dititanium nitride in Pmmn; DFT-r2SCAN; formation energy -1.38 eV per atom; vs expt.: Ti2N (P42/mnm): formation enthalpy = -397.4 kJ/mol (handbook value quoted as experimental)
ZnGeN2 in P63/mmc; PET-OMat-S (machine-learned potential); formation energy 0.64 eV per atom
TeAsI in P63mc; DFT-r2SCAN (remark: doubtful: it includes the strain energy of another functional's geometry); formation energy -0.19 eV per atom
BaSr2In3Sn3H3 in R3; PET-OMat-S (machine-learned potential); formation energy -0.40 eV per atom
Mo2H in C2/m; DFT-PBEsol; formation energy 0.06 eV per atom
TaNb2VN4 in Pmm2; DFT-PBEsol; formation energy -1.30 eV per atom
CdZnS2 in I-42d; DFT-PBEsol; formation energy -0.73 eV per atom
Y2LuAuZn2 in P-3m1; DFT-r2SCAN; formation energy -0.58 eV per atom
In2Ga3P4Sb in R3m; r2SCAN+SOC; formation energy -0.35 eV per atom
Ga2Al2AsSb3 in P3m1; DFT-PBEsol; formation energy -0.13 eV per atom
Zr2TiSe3Te3 in P3m1; rVV10; formation energy -1.01 eV per atom
Nb4Se3S5 in Cm; DFT (LDA) (remark: doubtful: it includes the strain energy of another functional's geometry); formation energy -1.04 eV per atom